DFT-LDA run on CoCl₃ in P3̄1m finished: calculated smallest direct gap = 0.926 eV
hybrid DFT (HSE06) run on PbCdZn₂Se₄ in I4̄, (100) surface plane, 15.3 Å thick finished: calculated smallest direct gap = 2.257 eV
hybrid DFT (HSE06) run on SrScAgSeTe₂ in Cmcm finished: calculated smallest direct gap = 1.591 eV
hybrid DFT (HSE06) run on BaZnOS in P3m1, (11-20) surface, 8.0 Å film finished: calculated smallest direct gap = 3.577 eV
HISS run on Li3NbO4 in Pmn21, (110) surface, 8.5 Å film finished: calculated smallest direct gap = 7.430 eV
HSEsol run on HgGa₄As₄S in R3m, (112̄0) surface plane, 4.0 Å thick (remark: doubtful: the cells may differ in a second way, such as a distortion that only some of them made, so their differences needn't come from the stated change) finished: calculated smallest direct gap = 2.246 eV
hybrid DFT (HSE06) run on Bi₂S₂Se in Immm, (010) surface plane, 13.8 Å thick finished: calculated smallest direct gap = 1.614 eV
DFT (r2SCAN) run on CaMgGe in P4/nmm, (001) surface plane, 14.6 Å thick finished: calculated smallest direct gap = 0.403 eV
r²SCAN+D3(BJ) run on NaCaP in F4̄3m, (110) surface plane, 9.5 Å thick finished: calculated smallest direct gap = 1.901 eV
SCAN run on LiAuS₂ in C2/m, (100) surface plane, 6.7 Å thick finished: calculated smallest direct gap = 1.550 eV
DFT (r2SCAN) run on Ruddlesden–Popper NaLaTiO₄, (100) surface plane, 9.4 Å thick finished: calculated smallest direct gap = 3.038 eV
hybrid DFT (HSE06) run on Cu₂HfS₃ in P2₁/m, (010) surface plane, 7.3 Å thick finished: calculated smallest direct gap = 2.302 eV
DFT (PBEsol) run on Ba₂MgS₂I₂ in I4/mmm, (100) surface plane, 7.4 Å thick finished: calculated smallest direct gap = 1.987 eV
HISS run on Li4CuNCl2 in Immm, (010) surface, 14.7 Å film finished: calculated smallest direct gap = 2.085 eV
DFT (PBEsol) run on Cs₆AlSb₃ in P2₁/m, (010) surface plane, 12.9 Å thick finished: calculated smallest direct gap = 0.595 eV
LAK run on Na2AgCl3 in I4/mmm, (110) surface, 11.1 Å film finished: calculated smallest direct gap = 3.455 eV
hybrid DFT (HSE06) run on RhAsP in P2₁/c finished: calculated smallest direct gap = 1.006 eV
hybrid DFT (HSE06) run on Ca3VN3 in Cmcm, (001) surface, 10.0 Å film finished: calculated smallest direct gap = 1.288 eV
HSEsol run on AuGaSe₂ in P4₂/m, (101) surface plane, 13.2 Å thick finished: calculated smallest direct gap = 3.033 eV
hybrid DFT (HSE06) run on RbMgSb in P4/nmm, (100) surface, 17.0 Å film finished: calculated smallest direct gap = 1.496 eV
hybrid DFT (HSE06) run on HgGa₄P₄Se in R3m, (112̄0) surface plane, 3.9 Å thick finished: calculated smallest direct gap = 2.453 eV
HSE12s run on Cu2CdGeS4 in I-42m finished: calculated smallest direct gap = 1.848 eV; vs expt.: Cu2CdGeS4 (orthorhombic wurtzite-like, Pmn21): band gap = 2.05 eV (quoted from earlier experiment)
HSE12+SOC run on Mg₂Zn₃S₄Te in R3m finished: calculated smallest direct gap = 1.115 eV
hybrid DFT (HSE06) run on InAl4As3Sb2 in Imm2, (010) surface, 6.3 Å film finished: calculated smallest direct gap = 0.905 eV